Al2MnNi (P4/mmm) | DFT-LDA | density of states within about 0.4 eV of the Fermi level: 0.510 states/eV per atom | spin polarisation near the Fermi level: -12.93 % | largest spin moment on one atom: 2.441 μB
cubic Ni1 Pt2 (Fm-3m) | RPBE | density of states within about 0.4 eV of the Fermi level: 1.315 states/eV per atom | spin polarisation near the Fermi level: -31.11 % | largest spin moment on one atom: 0.889 μB
orthorhombic Ge1 Si1 V1 Zr1 (Pmm2) | DFT (PBEsol) | density of states within about 0.4 eV of the Fermi level: 0.809 states/eV per atom
monoclinic Ge1 Si1 Ti1 Zr1 (Pm) | DFT (PBE) | density of states within about 0.4 eV of the Fermi level: 0.399 states/eV per atom
hexagonal C2 Mo1 Si1 (P6_3mc) | PW91 | density of states within about 0.4 eV of the Fermi level: 0.466 states/eV per atom
MnP-type PdSi (Pnma) | rSCAN | density of states within about 0.4 eV of the Fermi level: 0.250 states/eV per atom
monoclinic Pd1 Pt1 Si2 (P2_1/m), 1 + 1 superlattice | r2SCAN meta-GGA | density of states within about 0.4 eV of the Fermi level: 0.230 states/eV per atom
tetragonal Cu1 Ni1 Ti2 (P4/nmm) | DFT (PBE) | density of states within about 0.4 eV of the Fermi level: 0.845 states/eV per atom
Al (Fm-3m) | DFT (PBE) | density of states within about 0.4 eV of the Fermi level: 0.389 states/eV per atom | Drude plasma energy (mean over directions): 12.45 eV | resistivity times mean free path, ρλ (mean over directions): 5.017 10⁻¹⁶ Ω m² [measured: plasma energy = 12.5 eV (Drude fit to optical data), product of resistivity and mean free path = 7.6 10⁻¹⁶ Ω m² (single crystal, by Fuchs' model, residual resistivity against thickness)]
orthorhombic As1 Nb2 P1 (Imm2) | r2SCAN meta-GGA | density of states within about 0.4 eV of the Fermi level: 0.256 states/eV per atom
tetragonal Bi2 Dy1 Lu1 Pt2 (P-4m2), 1 + 1 superlattice | r2SCAN meta-GGA | density of states within about 0.4 eV of the Fermi level: 0.502 states/eV per atom | spin polarisation near the Fermi level: -65.69 % | largest spin moment on one atom: 4.705 μB
monoclinic Hf1 N4 Ti2 Zr1 (Cm), 1 + 1 superlattice | r²SCAN+rVV10 | density of states within about 0.4 eV of the Fermi level: 0.387 states/eV per atom